Simulation summary

| Compound | Space group | System | measured | Functional | Result |
|---|---|---|---|---|---|
| β-trisilicon tetranitride | - | -0.8% biaxial strain in the (11-20) plane | unstrained Si3N4 (P63/m): volume = 10.42 Å³/atom (diffraction) | GFN1-xTB (tight binding) | volume per atom 11.2 Å^3/atom |
| triclinic InGa$_{3}$Al$_{2}$P$_{2}$As$_{4}$ | P1 | -2% uniaxial strain along [100] | - | r²SCAN | computed band gap 1.50 eV |
| ScInN2 | R-3m | - | - | GGA-PBEsol | effective mass of electrons 0.71 mₑ |
| trigonal InVCSn | P3m1 | - | - | PET-OMat-S (machine-learned potential) | enthalpy of formation 0.68 eV per atom |